DFT results

Compound  Space group  Theory  Atomic volume [Å^3/atom]  experimental value
YAuIn  P-62m  WC  22  volume 22.24 Å³/atom (diffraction)
CaF$_2$N$_2$Sr$_3$  #166  SevenNet-0 (machine-learned potential)  19  -
LuPPt  #38  HSE06  18  -
silver vanadium trioxide  #167  PBEsol  10  AgVO3 (C2/c): volume 14.08 Å³/atom (diffraction)